First-principles data

According to r2SCAN, Ba₄Ge₂SeS₇ in P1 has an average volume per atom of 28 Å³ per atom.

According to PET-OMat-S (machine-learned potential), Ti₂Mo₂C₃ in C2/m has an average volume per atom of 11 Å³ per atom.

According to Tersoff (force field), BeO in P42/mnm (+4.5% biaxial strain in the (110) plane) has an average volume per atom of 8 Å³ per atom. Measurements on unstrained BeO (P42/mnm) find a volume of 6.97 Å³/atom (diffraction).

At the SOGGA level, MgHg₂S₃ in Cm shows an average volume per atom of 24 Å³ per atom.

At the HISS level, InBi in F-43m shows an average volume per atom of 38 Å³ per atom. When InBi (P4/nmm) is measured, the volume is 29.88 Å³/atom (diffraction).

At the r²SCAN+rVV10 level, TlCdFCl2 in P21/m shows an average volume per atom of 24 Å³ per atom.

According to r²SCAN+D3(BJ), D022 VPt₃ in I4/mmm ([110] axis strained uniaxially by +0.75%) has an average volume per atom of 15 Å³ per atom. In the lab, unstrained VPt3 (I4/mmm) shows a volume of 14.36 Å³/atom (diffraction).

According to PBEsol, stannite-type copper zinc germanium sulfide ((001) plane strained biaxially by -0.5%) has an average volume per atom of 18 Å³ per atom.

At the r2SCAN level, YScAl₂N₄ in C2/m ((010) plane strained biaxially by +1.2%) shows an average volume per atom of 11 Å³ per atom.

At the r2SCAN level, PNO in Cc ((001) plane strained biaxially by +2%) shows an average volume per atom of 13 Å³ per atom.

At the r2SCAN level, BaPbZr₂O₆ in Imm2 shows an average volume per atom of 15 Å³ per atom.

At the B3LYP+SOC level, Li2CdI4 in I-42m shows an average volume per atom of 41 Å³ per atom.